{"formula": "C40 TiSi2", "xc": "PBEsol", "V/N [Å³/atom]": 14, "measured": "TiSi2 (Fddd): volume = 14.14 Å³/atom (diffraction)"}
{"formula": "S2 Sn1 Zn1", "sg": "R-3m", "case": "+2% uniaxial strain along [0001]", "xc": "rev-vdW-DF2", "unit-cell parameter a [Å]": 3.840, "c [Å]": 47.62, "calculated density [g/cm3]": 4.066, "average nearest-neighbor distance [Å]": 2.466, "min. Zn–1NN distance [Å]": 2.298, "longest Zn bond length in the first coordination shell [Å]": 2.298}
{"formula": "Cu2 Ga1 O4 Sc1", "sg": "P-3m1", "case": "+3% biaxial strain in the (0001) plane", "xc": "MACE-MPA-0 (machine-learned potential)", "remark": "without LO-TO splitting", "maximum zone-center phonon frequency (no LO-TO splitting) [cm⁻¹]": 674}
{"formula": "Nb1 O4 Ti1", "sg": "I-4m2", "case": "-0.8% uniaxial strain along [110]", "xc": "r2SCAN", "⟨ε_⊥⟩ [%]": 0.345}